First-principles data

According to PBEsol, Fe2CoPtNi8 [Amm2] (uniaxial [001] strain of -2.4%) has a cell parameter a of 3.581 Å, a unit-cell parameter b of 4.978 Å, a c-axis lattice parameter of 14.61 Å, a density ρ of 10.65 g/cm^3, an average nearest-neighbor distance of 2.394 Å and a distance from platinum to the closest atom in its first coordination shell of 2.489 Å.
According to r2SCAN, InGa2AsBi2 [Cm] has an electronic DOS in a window of about ±0.2 eV centered on the Fermi energy of 0.052 states/eV per atom.
According to LDA, PbSiO4 [Cmmm] has an E_f of -1.98 eV atom⁻¹.
According to PET-OMat-S (machine-learned potential), ScBi2FeO6 [R3] (remark: without LO-TO splitting) has a highest Γ-point phonon frequency of 632 cm^-1.
At the PBEsol level, ZnSO4 [I-4] (remark: doubtful) shows a hole effective mass (harmonic mean over directions) of 3.453 m₀.
At the GFN1-xTB (tight binding) level, InB6As7 [Fmm2] shows an electronic DOS in a window of about ±0.4 eV centered on the Fermi energy of 0.084 states/eV per atom.
At the AM05 level, fcc Ni shows an electronic DOS in a window of about ±0.2 eV centered on the Fermi energy of 1.631 states/eV per atom, a ⟨v_F⟩ of 2.936 10⁵ m/s, a spin polarisation near the Fermi level of -79.26 % and a largest local spin magnetic moment μ_spin of 0.660 μB. Measurements on it find an ordered moment of 0.6 μB (for Ni, reduced to saturation at 0 K).
According to LDA, W3VS8 [Pmm2] has an electronic DOS in a window of about ±0.4 eV centered on the Fermi energy of 0.236 states/eV per atom.